Simulation summary

| Compound | Space group | Case | Theory | Remark | Result | measured |
|---|---|---|---|---|---|---|
| 3R-WS2 | R3m | - | optB88-vdW | - | cell volume per atom 18.5 Å3/atom | volume 17.74 Å³/atom (diffraction) |
| hexagonal MoSi2 | - | neutral interstitial lithium, in the silicon-rich limit, using a cell of 27 atoms | PET-MAD-S 1.6 (machine-learned potential) | - | formation energy E_f 4.46 eV | - |
| NbMn | R-3m | (10-10) surface, 5.2 Å film | DFT-PBE | doubtful | surface energy σ 1.65 J m⁻² | - |
| TiHf3S8 | P-3m1 | - | DFT-PBE | doubtful: it includes the strain energy of another functional's geometry | formation enthalpy -1.48 eV per atom | - |
| InGaS2 | R3m | - | DFT-PBEsol | doubtful: it includes the strain energy of another functional's geometry | formation enthalpy -0.58 eV per atom | - |
| Bi3SbTe6 | Cm | neutral bismuth-site vacancy (site 1 of 3), 30 atoms per supercell | r2SCAN+D3(BJ) | - | average displacement of first-nearest-neighbor atoms away from the defect site 0.014 Å; maximum change in position of a host atom 0.594 Å | - |
| Ge6As5P | - | free-standing 2D crystal | DFT-PBE | - | mean nearest-neighbour distance 2.453 Å; height difference Δz between the highest and lowest atoms 5.102 Å; a-axis lattice constant 3.791 Å; lattice constant b 22.11 Å; mean P–neighbor distance (3 nearest neighbors) 2.392 Å; mean As–neighbor distance (3 nearest neighbors) 2.486 Å | - |
| Ca3BN3 | P4/mmm | - | HSE06@PBE | - | calculated band gap 1.59 eV | - |
| NbZr2TiO8 | Pmmm | - | rSCAN | - | net magnetization 0.04 μ_B/atom | - |
| ZnCdTe2(11-20) | P3m1 | film 6.6 angstroms in thickness | DFT (LDA) | - | electron affinity (EA) 3.89 eV | - |
| AlGaPSb(11-20) | P3m1 | film 8.2 angstroms in thickness | DFT-PBEsol | - | electron affinity (EA) 3.90 eV | - |
| NbTaY2O8 | C2 | - | MACE-MPA-0+D3(BJ) (machine-learned potential) | - | formation enthalpy -3.40 eV per atom | - |
| infinite-layer FeSrO2 | - | substitutional phosphorus on the oxygen site, x_P = 25% | DFT (LDA) | - | mean density of states in a window of roughly ±0.4 eV centred on EF 0.690 states/eV per atom; spin polarization near EF -45.96 %; M_tot per cell 5.502 Bohr magnetons; largest local magnetic moment (spin contribution) 2.449 Bohr magnetons | - |
| Nb2Ta2Se3STe4 | - | free-standing 2D crystal | DFT-PBE | - | formation enthalpy -0.65 eV per atom | - |
| InGaAl2Se6 | R3 | neutral H interstitial, 30-atom cell, from the pure elements | PBE+D3(BJ) | doubtful: it includes the strain energy of another functional's geometry | formation energy E_f 1.13 eV | - |
| Ba2AlAs | Amm2 | (010) surface, 12.7 Å film | DFT-PBE | - | mean density of states in a window of roughly ±0.2 eV centred on EF 0.805 states/eV per atom | - |
| InAlGa2S6 | R3 | - | HSE06@PBE | - | calculated band gap 2.04 eV | - |
| wurtzite AlN | P63mc | - | DFT-PBEsol | - | a-axis lattice constant 3.114 Å; c 4.984 Å; density 3.253 g/cm³; mean nearest-neighbour distance 1.891 Å; mean Al–neighbor distance (4 nearest neighbors) 1.894 Å | a = 3.112 Å (wurtzite), density 3.3 g/cm³ (ceramic, 99% purity) |
| CuAuLa2Se4 | Pma2 | - | DFT-PBEsol | - | cell volume per atom 23.3 Å3/atom | - |
| Co2AsI(11-20) | P-6m2 | film 7.2 angstroms in thickness | BLYP | - | work function 3.96 eV | - |
| Al4P3As(010) | Cm | film 3.9 angstroms in thickness | DFT-HSE06 | - | calculated direct band gap 3.030 eV | - |
| Heusler SnCo2V | - | - | DFT-PBE | - | a-axis lattice constant 6.016 Å | a = 5.98 Å |
| B2NP | P3m1 | - | PET-OMAD-S (machine-learned potential) | - | Voigt–Reuss–Hill shear modulus 161.4 GPa; Hill-averaged Young's modulus 386.9 GPa; c11 378.6 GPa; c12 83.32 GPa; c13 108.9 GPa; c33 618.4 GPa | - |
| BiTlS2 | R-3m | neutral interstitial sulfur, biaxially strained by +1.5% in the (0001) plane, cell of 28 atoms | DFT-PBE | - | calculated width of the largest electronic gap close to EF 0.473 eV; calculated E_gap (HOMO-LUMO) 0.473 eV | undoped BiTlS2 (R-3m): band gap 0.4 eV |
| Al6NbTi | C2/m | substitutional germanium on the aluminum site (next to 8 Al, 1 Nb and 3 Ti), substitution level 1/18 | PET-OMat-S (machine-learned potential) | - | substitutional energy 0.30 eV | - |
| HfLi8O6 | R-3 | substitutional nitrogen on the oxygen site, x_N = 16.7% | DFT-PBEsol | - | M_tot per cell 1 Bohr magnetons; largest local magnetic moment (spin contribution) 0.867 Bohr magnetons | - |
| Nb6BiSb | Pm-3 | neutral Sb vacancy, 32-atom cell | DFT-r2SCAN | doubtful | mean density of states in a window of roughly ±0.4 eV centred on EF 0.772 states/eV per atom | - |
| PdCo3Si4 | R3 | - | DFT-PBE | - | mean density of states in a window of roughly ±0.4 eV centred on EF 0.366 states/eV per atom | - |
| gamma-Ni(001) | - | film 6.9 angstroms in thickness | PW91 | doubtful: it includes the strain energy of another functional's geometry | surface energy σ 2.21 J m⁻² | Ni (Fm-3m): mean surface energy 2.28 J/m² (solid-vapor surface) |
| RuCu3Al8 | C222 | - | DFT-PBEsol | - | mean density of states in a window of roughly ±0.4 eV centred on EF 0.393 states/eV per atom | - |
| BeZnO2 | P3m1 | - | rSCAN | doubtful: it includes the strain energy of another functional's geometry | formation enthalpy -2.19 eV per atom | - |
| orthorhombic CuTe | - | - | r2SCAN+D3(BJ)-ATM | - | mean density of states in a window of roughly ±0.4 eV centred on EF 0.376 states/eV per atom | - |